At the r²SCAN+rVV10 level, Ba₄Bi₂O (I4mm) shows a mean atomic volume of 37 Å³ per atom.
According to r²SCAN, CoNiPd2Sn4 (P2/m) has a ρ of 9.01 g/cm3, an E_hull (compound itself excluded from the hull) of 79 meV atom⁻¹, a cohesive energy per atom of 4.05 eV/atom and a density of states at the Fermi level of 0.51 per eV per atom.
At the r²SCAN+rVV10 level, Cl₆OsRb₂ (I4/mmm) shows a magnetic moment per atom of 0.0 μB per atom.
When ErGeTi (P4/nmm) is measured, the volume is 20.07 Å³/atom (diffraction). At the GGA-PBE level, ErGeTi (P4/nmm) shows a mean atomic volume of 21 Å³ per atom.
According to r²SCAN, HfIrSn (P-62m) has a mean atomic volume of 19 Å³ per atom.
At the r²SCAN+rVV10 level, CuGa₂LiTe₄ (I4̄2m) shows a magnetic moment per atom of 0.0 μB per atom.
At the r²SCAN level, CuMgPdSc (P4/nmm) shows a mean atomic volume of 17 Å³ per atom.
At the r²SCAN+rVV10 level, Y2GeI2 (R-3m) shows a ρ of 5.16 g/cm3, an E_hull (compound itself excluded from the hull) of -57 meV atom⁻¹ and a cohesive energy per atom of 4.58 eV/atom.
According to GGA-PBE, Al₂BeC₂ (P6₃/mmc) has a shear modulus of 133.9 GPa and a Young's modulus (Y) of 317 GPa.
According to r²SCAN+D4, Cl₂·H₂O (P2₁) has a formation energy from the elements of -0.7 eV/atom.
At the GGA-PBEsol level, ReSb2O5 (C2) shows a formation energy from the elements of -1.3 eV/atom.
According to r²SCAN+rVV10, F₆Pb₂Zn (Cmce) has a ρ of 8.16 g/cm3, an E_hull (compound itself excluded from the hull) of -15 meV atom⁻¹ and a cohesive energy per atom of 4.08 eV/atom.